{"compound": "YZr3", "space_group": "P-6m2", "method": "r2SCAN+SOC", "near-Fermi-level density of states (DOS, window half-width ≈ 0.2 eV) [states/eV per atom]": 1.043, "mean Fermi speed [10⁵ m/s]": 2.398}
{"compound": "Y2GeS", "space_group": "R-3m", "method": "r2SCAN meta-GGA", "lowest Γ-point phonon frequency excluding acoustic modes (imaginary reported as negative) [cm-1]": 129.7}
{"compound": "Ca3Ga2As4", "space_group": "C2/c", "system": "on the lattice of Ca3Ga2P4", "method": "GGA-PBEsol", "remark": "doubtful", "average high-frequency dielectric constant": 12.08, "static refractive index n(0) averaged over directions": 3.476}
{"compound": "open-framework Si (Si24)", "space_group": "Cmcm", "system": "+1% biaxial strain in the (010) plane", "method": "SCAN+rVV10", "volume per atom [A^3/atom]": 21.8, "measured": "unstrained Si (Fd-3m): volume 20.02 Å³/atom (298 K, diffraction)"}